DFT results

Crystal	Space group	Theory	Remark	Heat of formation [eV atom⁻¹]	measured
ThAl2	P6/mmm	BLYP	doubtful: it includes the strain energy of another functional's geometry	-0.53	formation enthalpy = -140 kJ/mol (298 K, direct synthesis calorimetry)
Ge2SiN4	P21/m, no. 11	PBEsol	doubtful	-0.48	-
Sc2GaN3	Cmc21, no. 36	PBEsol	-	-1.39	-
AlGa3Te2SeS	P3m1, no. 156	PBE+D3(BJ)	-	-0.43	-
ScIn3O6	Cm, no. 8	PBEsol	-	-2.09	-
RbKBa6	P-6m2, no. 187	RPBE	-	0.22	-
YInAl10N12	P-1, no. 2	PET-OMat-S (machine-learned potential)	-	-1.06	-
ScVSi2	Pmc21	PBEsol	-	-0.61	-
ScNbSi4	F222	PBEsol	-	-0.57	-
Li4Na3AgS4	P-43m	r2SCAN	doubtful: it includes the strain energy of another functional's geometry	-1.19	-
Pb2ZrTiO6	P4/mmm	MACE-MPA-0 (machine-learned potential)	-	-2.47	-
antifluorite Mg2Ge	Fm-3m, no. 225	PET-OMAD-S (machine-learned potential)	-	-0.29	formation enthalpy = -103 kJ/mol (least negative of the published measurements)